Within MACE-MPA-0 (machine-learned potential), Eu₃SnZnTe₅ in R3m, no. 160 is found to have a volume of 33 Å³ per atom. Within PBEsol, Pd6NiAl2 in Fmmm is found to have a volume of 14 Å³ per atom. T-GdTaO₄ was studied in MACE-MPA-0+D3(BJ) (machine-learned potential), where its volume equals 13 Å³ per atom. When GdTaO4 (P2/c) is measured, the volume is 12.61 Å³/atom (diffraction). Within r2SCAN, Ga₅Al₂P₃Sb₄ in R3m, no. 160 is found to have a volume of 25 Å³ per atom. CoAl₄Cu₃ in P3m1, no. 156 was studied in PBEsol, where its volume equals 13 Å³ per atom. TiRuRhAl in F4̄3m, no. 216 was studied in PET-OMat-S (machine-learned potential), where its volume equals 14 Å³ per atom. Within PBEsol, MgMnSe2 in P-4m2 (-1% biaxial strain in the (001) plane) is found to have a volume of 25 Å³ per atom. InAl₃SbAs₃ in Pmm2, no. 25 was studied in PBEsol+D3(BJ), where its volume equals 25 Å³ per atom. Hf₂RuPt₃Si₄ in P4̄m2, no. 115 (at 15 gigapascals) was studied in r2SCAN, where its volume equals 15 Å³ per atom. IrCo₂Cu₂Al in Imm2, no. 44 (at 6 gigapascals) was studied in HSE06 (remark: doubtful), where its volume equals 13 Å³ per atom. Na₃RbK₂Bi₂ in P3m1, no. 156 was studied in r2SCAN, where its volume equals 40 Å³ per atom. Within PBEsol, Ca₆NAsBi₂ in Fm3̄m, no. 225 is found to have a volume of 27 Å³ per atom. Zr₄VC₃N₂ in R3̄m, no. 166 was studied in PBEsol, where its volume equals 12 Å³ per atom. Within HSE06, Cr₃C₂ in Cmcm, no. 63 is found to have a volume of 9 Å³ per atom. When Cr3C2 (Pnma) is measured, the volume is 9.02 Å³/atom (diffraction). Sn2AsTeSe3 in C2 was studied in SevenNet-0 (machine-learned potential), where its volume equals 30 Å³ per atom. Rh₆CoPt in Cmmm, no. 65 was studied in HSE03 (remark: doubtful), where its volume equals 14 Å³ per atom. Within PBEsol, Ta₂Mn₃Al in Cmmm, no. 65 (-2.4% isotropic strain within the (001) plane) is found to have a volume of 13 Å³ per atom. Within r2SCAN, PdNiSn2 in P4mm is found to have a volume of 18 Å³ per atom. Within r2SCAN+D3(BJ), VSnIrS₆ in Cm, no. 8 is found to have a volume of 19 Å³ per atom. HfTiIr4Zn2 in I-4m2 (-1.6% biaxial strain in the (001) plane) was studied in PET-OMat-S (machine-learned potential), where its volume equals 15 Å³ per atom. Within PBEsol, IrPd2 in I4/mmm is found to have a volume of 14 Å³ per atom. Within PBEsol, Pb4Sn3Te7 in R3m is found to have a volume of 32 Å³ per atom. AlYMg2 in Fm-3m was studied in OFR2, where its volume equals 21 Å³ per atom. PtRu₈ in I4/mmm, no. 139 was studied in r2SCAN+SOC, where its volume equals 14 Å³ per atom.